Computed values

Formula & Space group & System & observed & Method & Result \\
\hline
rhombohedral LaFeO$_3$ & R$\bar{3}$c & (0001) in-plane biaxial strain of -2.4% & unstrained LaFeO3 (orthorhombic, Pnma): density 6.63 g/cm³ & DFT-r2SCAN & a-axis lattice constant 5.477 Å; lattice parameter c 13.61 Å; density 6.839 g/cm³; mean nearest-neighbour distance 2.060 Å; distance from iron to the closest atom in its first coordination shell 1.976 Å; maximum distance from Fe to its first-shell neighbors 1.976 Å \\
Li$_3$TaO$_4$ & C2/m & - & Li3TaO4 (C2/c): volume 9.39 Å³/atom (diffraction) & SevenNet-l3i5 (machine-learned potential) & V/N 9.7 Å³/atom \\